Task: estimate the LDA result for Au2 Co1 S4 Sn1 [I$\bar{4}$2m] (remark: doubtful: it includes the strain energy of another functional's geometry).
Answer: ΔH$_{f}$ -0.2 eV atom⁻¹

As measured, Y1 Zn2 (Imma) has a formation enthalpy of -143.8 kJ/mol, or -0.4968 eV/atom (powder, 298 K, zinc vapour pressure by dew point).
Q: What does HSE give for Y1 Zn2 [Fd$\bar{3}$m] (remark: doubtful: it includes the strain energy of another functional's geometry)?
A: The ΔH$_{f}$ is -0.4 eV atom⁻¹.

Task: estimate the r2SCAN+SOC result for Lu1 Si1 Ti1 [P4/nmm].
Answer: ΔH$_{f}$ -0.7 eV atom⁻¹

Task: estimate the SCAN result for Ag1 Cu1 Fr2 O4 [Amm2] (remark: doubtful: it includes the strain energy of another functional's geometry).
Answer: ΔH$_{f}$ -1.0 eV atom⁻¹

Q: What does optPBE-vdW give for Sc2SiGeTe6 [R3]?
A: The ΔH$_{f}$ is -0.7 eV atom⁻¹.

Q: What does rSCAN give for O1 P1 Ti1 Y1 [P4/nmm]?
A: The ΔH$_{f}$ is -2.4 eV atom⁻¹.

Task: estimate the WC result for Co1 F6 Ga1 [R$\bar{3}$] (remark: doubtful: it includes the strain energy of another functional's geometry).
Answer: ΔH$_{f}$ -2.2 eV atom⁻¹

Q: What does r2SCAN+D3(BJ)-ATM give for Bi2 Pd1 Pt1 Sr2 [Pc]?
A: The ΔH$_{f}$ is -0.8 eV atom⁻¹.

Q: What does r2SCAN+rVV10 give for NbSe2Cl2 [C2/m] (remark: doubtful: it includes the strain energy of another functional's geometry)?
A: The ΔH$_{f}$ is -1.2 eV atom⁻¹.

Task: estimate the GGA-PBEsol result for Co3 Ge4 Ir1 La4 [I$\bar{4}$2m].
Answer: ΔH$_{f}$ -0.7 eV atom⁻¹

Task: estimate the LAK result for Hf2 Se6 Ti1 [C2/m] (remark: doubtful: it includes the strain energy of another functional's geometry).
Answer: ΔH$_{f}$ -1.4 eV atom⁻¹

Q: What does r2SCAN+SOC give for Mg5 Y1 [P6/mmm]?
A: The ΔH$_{f}$ is 0.0 eV atom⁻¹.

Q: What does PBEsol+D3 give for Ca1 O6 Sr5 [C2/m] (remark: doubtful: it includes the strain energy of another functional's geometry)?
A: The ΔH$_{f}$ is -2.9 eV atom⁻¹.

Task: estimate the LDA result for Ge3 Pd1 Pt5 [Amm2].
Answer: ΔH$_{f}$ -0.4 eV atom⁻¹

Q: What does HSE give for Al3 Ga2 Mg3 Zn1 [P$\bar{6}$2m]?
A: The ΔH$_{f}$ is -0.1 eV atom⁻¹.

Q: What does r²SCAN give for Al2Cu3Ge [R-3m]?
A: The ΔH$_{f}$ is 0.0 eV atom⁻¹.